| Compound | Space group | Method | Result | measured |
|---|---|---|---|---|
| SnCrLiO4 | Imma | r2SCAN+U | calculated band gap 2.8 eV | - |
| scheelite-type sodium periodate | - | DFT (r2SCAN) | density 4.25 g/cm³; energy above competing phases 111 meV/atom; cohesive energy 2.97 eV/atom | density = 4.174 g/cm³ (scheelite type, single crystal, X-ray density, X-ray diffraction) |
| LaTa8N | P4/nmm | DFT (r2SCAN) | net moment 0.0 μB per atom | - |
| molybdenum tetraphosphide (MoP4) | C2/m | DFT (r2SCAN) | volume 16 Å³ per atom | - |
| UTaO5 | P2221 | r2SCAN+rVV10 | density 8.48 g/cm³; energy above competing phases 20 meV/atom; cohesive energy 7.41 eV/atom | - |
| ordered GeSe0.5S0.5 | R3m | a fit to the RPA's screening (on r2SCAN's bands) | inverse range of the screening 1.22 Å⁻¹ | - |
| phosphorus trichloride (PCl3) | P-1 | r2SCAN+D4 | net moment 0.0 μB per atom | - |
| Au2KFrCl6 | P1 | HSEsol | net moment 0.0 μB per atom | - |
| Ag4P2O7 | Cm | DFT (r2SCAN) | calculated band gap 1.3 eV | - |
| MnZnF4 | P2/c | r2SCAN+U | volume 12 Å³ per atom | - |
| NaFeO2 | Pna21 | DFT (PBE) | largest atomic moment 3.23 μB; magnetisation 0.00 T; lead of parallel spins over the best other order -605 meV per magnetic atom | ordered moment = 4.2 μB (β, for Fe, 290 K); NaFeO2 (R-3m): saturation moment per atom = 1.25 μB (in a saturating field, pulsed-field magnetization to 25 T) |
| Ag3Ti2Hf2 | I4/mmm | DFT (r2SCAN) | volume 19 Å³ per atom | - |